Task: estimate the PBEsol result for YSc3C2S2 [P3m1].
Answer: incompressibility 128 GPa

Q: What does PBEsol give for the (001) Sc2W2C3 surface [C2/m] (15.5 Å film)?
A: The density of electronic states g(E) within roughly 0.2 eV on either side of the Fermi level is 0.498 states/eV per atom.

Task: estimate the BEEF-vdW result for Cd4SnS3Te2 [R3m].
Answer: density of electronic states g(E) within roughly 0.2 eV on either side of the Fermi level 0.180 states/eV per atom

Task: estimate the PBEsol result for Y4HfRh5 [P4/mmm].
Answer: second-order elastic constant C33 169.1 GPa, second-order elastic constant C44 42.76 GPa, Poisson's ratio (Voigt–Reuss–Hill average) 0.370, longitudinal wave velocity of the polycrystalline aggregate 4.438 km s⁻¹, shear sound speed (polycrystalline) 2.015 km s⁻¹ and elastic Debye temperature θD 254.0 K

Q: What does r2SCAN give for a Pd dopant on an Au site (PdAu) (site 2 of 3) in Y2Au4ZnGa3 [C222] (1 in 12)?
A: The substitution energy E_sub is -0.52 eV.

Task: estimate the r2SCAN result for PdAgO2 [P2/m].
Answer: lattice parameter along the a axis 6.204 Å, b 3.021 Å, unit cell dimension c 6.339 Å, crystal density 7.747 g/cm³, mean nearest-neighbour (NN) spacing 2.047 Å and conventional unit-cell parameter β 117.3 °

Task: estimate the HSE06 result for a neutral interstitial N atom (N_i) in Ca2Pt3Zn [R-3m] (24-atom cell, from the pure elements) (remark: doubtful: it includes the strain energy of another functional's geometry).
Answer: ΔEf 2.25 eV

Q: What does LDA give for a (101) surface slab of cadmium oxide (CdO) (about 10 Å thick, with Zn for the outermost Cd)?
A: The VBM depth below vacuum is 6.09 eV.

Q: What does r2SCAN-L give for HfIrNi [P2_1/m]?
A: The density of electronic states g(E) within roughly 0.4 eV on either side of the Fermi level is 0.708 states/eV per atom.

Q: What does HSE06 give for an Y dopant on a Cd site (YCd) in cadmium selenide (CdSe) [Fm-3m] (1 in 16) (remark: doubtful: it includes the strain energy of another functional's geometry)?
A: The substitution energy E_sub is -3.86 eV.

Task: estimate the r2SCAN result for HfTi3Zn8 [P3m1].
Answer: density of electronic states g(E) within roughly 0.4 eV on either side of the Fermi level 0.435 states/eV per atom, electron spin polarization in an energy window around EF -5.96 % and largest atomic spin magnetic moment 1.427 μ_B

Measurements on YCrO3 (Pnma) find an ordered moment of 3 μB (orthorhombic perovskite, for Cr, neutron diffraction).
Q: What does PBEsol+U give for orthorhombic yttrium chromite (remark: not the ground state)?
A: The largest atomic spin magnetic moment is 2.775 μ_B.

Task: estimate the PBEsol result for RbAgGaF6 [C2].
Answer: volume 17.7 Å^3/atom

Q: What does r2SCAN give for a (100) slab of vanadium phosphide (VP) [I4_1md] (14.1 Å film)?
A: The calculated band-gap energy is 0.00 eV.

Measurements on Rb2AgTaS4 (Fddd) find a volume of 29.64 Å³/atom (diffraction).
Task: estimate the r2SCAN result for Rb2AgTaS4 [Fddd].
Answer: volume 30.3 Å^3/atom

Task: estimate the LDA result for ZrAsS [Immm].
Answer: volume 18.2 Å^3/atom

Task: estimate the MS-PBEl result for Au substituting for Ni in Mg2Ni3B [R-3m] (1 in 12) (remark: doubtful: it includes the strain energy of another functional's geometry).
Answer: substitution energy E_sub -0.03 eV

Q: What does HSEsol give for La5AuSn2 [Pbam]?
A: The density of electronic states g(E) within roughly 0.4 eV on either side of the Fermi level is 0.667 states/eV per atom.

Task: estimate the mBEEF result for CaCuAs [P-6m2].
Answer: density of electronic states g(E) within roughly 0.2 eV on either side of the Fermi level 0.231 states/eV per atom and average band velocity magnitude at EF 3.958 10⁵ m/s

Q: What does GAM give for the (10-10) GaAl2C surface [P6_3/mmc] (10.6 Å film)?
A: The WF is 3.90 eV.

Task: estimate the rev-vdW-DF2 result for the (001) surface of Rh5CuAl6 [Immm] (19.1 Å film) (remark: doubtful: it includes the strain energy of another functional's geometry).
Answer: surface energy γ 1.71 J m⁻²

Q: What does LDA give for Hf2Zr3NbN6 [P4mm] (remark: doubtful: it includes the strain energy of another functional's geometry)?
A: The E_f is -2.03 eV atom⁻¹.

Task: estimate the LDA result for an atomically thin sheet of α-zirconium diiodide (1 layer).
Answer: hole effective mass (harmonic mean over directions) 0.906 m₀

Q: What does PBEsol give for a neutral missing N atom (VN) in Hf2Ti2C3N [R-3m] (32-atom cell)?
A: The density of electronic states g(E) within roughly 0.4 eV on either side of the Fermi level is 0.246 states/eV per atom.